Computed values

formula; symmetry; system; method; remark; result; observed
orthorhombic SrH2; -; -; DFT (r2SCAN); -; "GH 26.67 GPa; Young's modulus (Voigt–Reuss–Hill average) 65.35 GPa; νH 0.225; longitudinal sound speed in the polycrystalline material 4.745 km/s; S-wave velocity of the polycrystalline material 2.825 km/s"; -
Mn-Co-Ni compound MnCoNi; P3m1, #156; -; DFT-PBE; -; magnetic moment 1.34 μB/atom; -
Li2MgMnPd4; R-3m; -; DFT-PBEsol; -; average volume per atom 13.9 Å^3/atom; -
InAl4Sb5; R3m; -; DFT-PBEsol; -; directional harmonic mean hole mass ⟨1/mh*⟩⁻¹ 0.158 mₑ; -
Al4P3N; P-43m, #215; -; DFT-PBE; -; bulk modulus 97 GPa; -
Al2PBi; R-3m; +1.2% biaxial strain in the (0001) plane; DFT-PBE; -; "electronic density of states at the Fermi level N(EF) 0.408 states/eV per atom; average Fermi velocity 9.566 10⁵ m/s"; -
ReMoS2Te2; P3m1, #156; -; DFT-PBE; -; N(E) within ~0.2 eV of EF 0.428 states/eV per atom; -
MnFeGe2; P6/mmm; +1% biaxial strain in the (0001) plane; DFT (LDA); -; "lattice parameter a 4.945 angstrom; lattice constant c 7.836 angstrom; ρ_calc 7.686 g cm⁻³; mean nearest-neighbor separation 2.430 angstrom; minimum first-shell distance around Ge 2.419 angstrom; distance from germanium to the furthest atom in its first coordination sphere 2.473 angstrom"; -
hafnium platinum sulfide HfPtS4; P2/m, #10; biaxially strained by -1% in the (100) plane; PBE+D3(BJ); -; "energy relative to the unstrained structure 2.006 meV/atom; mean in-plane stress (negative in compression) -1.511 GPa"; -
scheelite ThGeO4; -; +1.5% biaxial (001) strain at constant perpendicular cell length; DFT-PBEsol; without LO-TO splitting; highest optical phonon frequency at Γ 722 cm-1; -
Pb2SeTe; Pmn21; -; rev-vdW-DF2; doubtful; directional harmonic mean hole mass ⟨1/mh*⟩⁻¹ 0.144 mₑ; -
GeS2; P42/nmc, #137; -; PBE+D3(BJ); -; "GH 18.61 GPa; Young's modulus (Voigt–Reuss–Hill average) 46.84 GPa; energy relative to the I-42d phase 21.05 meV/atom; νH 0.259"; GeS2 (amorphous): shear modulus 8.9 GPa, Young's modulus 20 GPa
Zn2HfGeO6; R3, #146; -; SevenNet-l3i5 (machine-learned potential); -; formation enthalpy -2.07 eV per atom; -
cubic perovskite AgMgF3; Pm-3m; on the lattice of NaMgF3; PBE+D3(BJ); -; "νH 0.303; longitudinal sound speed in the polycrystalline material 5.379 km/s; S-wave velocity of the polycrystalline material 2.858 km/s; θD^el 415.8 K"; -
ZnSiN2; R3m, #160; biaxially strained by -1.5% in the (10-10) plane; PBEsol+D3(BJ); -; calculated Eg^dir 0.754 eV; -
ordered Sr0.5Ca0.5HfO3; Imm2, #44; -; SevenNet-l3i5 (machine-learned potential); -; "GH 86.29 GPa; Young's modulus (Voigt–Reuss–Hill average) 219.3 GPa; νH 0.271; longitudinal sound speed in the polycrystalline material 6.199 km/s; S-wave velocity of the polycrystalline material 3.476 km/s; θD^el 483.7 K"; -
tantalum vanadium nitride TaVN2; P4/mmm, #123; -; DFT (r2SCAN); doubtful; average volume per atom 10.1 Å^3/atom; -
Al6Ga2P7N; Cm, #8; [001], [010] shear strain component = +1.5%; HSE06@PBE; -; calculated electronic band gap 1.32 eV; -
ordered AlP0.25As0.75; Cm, #8; biaxially strained by -2.25% in the (001) plane; MACE-MPA-0+D3(BJ) (machine-learned potential); -; average volume per atom 21.7 Å^3/atom; -
tetragonal TiH2; -; -; rSCAN; -; "N(E) within ~0.2 eV of EF 0.335 states/eV per atom; average Fermi velocity 2.777 10⁵ m/s"; -
Ti-Nb-Ru-Al compound TiNbRu4Al2; P4/mmm, #123; biaxially strained by -2% in the (001) plane; vdW-DF; -; average volume per atom 14.6 Å^3/atom; -
ordered InSb0.5P0.5; P-4m2, #115; same cell size and shape as In2AsP; PBE0; -; calculated Eg^dir 1.317 eV; -
ScGe3B3; R3m; -; DFT-PBE; -; N(E) within ~0.2 eV of EF 0.484 states/eV per atom; -
potassium rubidium tin oxide KRbSn2O3; R-3m, #166; biaxially strained by +0.8% in the (0001) plane; DFT (LDA); -; average volume per atom 21.1 Å^3/atom; -
potassium lanthanum zirconium selenide KLaZr2Se6; P4/mmm, #123; -; PET-OMat-S (machine-learned potential); -; formation enthalpy -1.35 eV per atom; -
ordered NaMg0.5Zn0.5; P63/mmc, #194; -; DFT (LDA); -; bulk modulus 23 GPa; -
Ge2BiSbTe5; Cm, #8; biaxially strained by -0.75% in the (001) plane; DFT (r2SCAN); -; "lattice parameter a 13.57 angstrom; lattice constant b 6.083 angstrom; lattice constant c 9.613 angstrom; ρ_calc 6.342 g cm⁻³; mean nearest-neighbor separation 2.814 angstrom; minimum first-shell distance around Ge 2.737 angstrom"; -
Fe2Co3Pt3; P-4m2; -; RPBE; -; "N(E) within ~0.2 eV of EF 0.813 states/eV per atom; spin polarisation of the electronic states near the Fermi level -58.96 %; maximum local spin moment 3.059 Bohr magnetons"; -
NaSbO2; P4mm, #99; biaxially strained by -1% in the (110) plane; DFT-PBEsol; doubtful; low-frequency dielectric constant 17.8; -
rhombohedral double perovskite Ba2LaIrO6; -; biaxially strained by -1.2% in the (0001) plane; hybrid DFT (HSE06); -; maximum local spin moment 1.289 Bohr magnetons; -
ordered Mg0.5Cd0.5Co2O3; P3m1, #156; biaxially strained by +2.25% in the (0001) plane; PET-OMat-S (machine-learned potential); -; average volume per atom 13.3 Å^3/atom; -
silver sulfide Ag2S; Cmcm, #63; biaxially strained by -1.2% in the (100) plane; DFT-PBEsol; -; average volume per atom 19.1 Å^3/atom; unstrained Ag2S (P21/c): volume 18.90 Å³/atom (diffraction)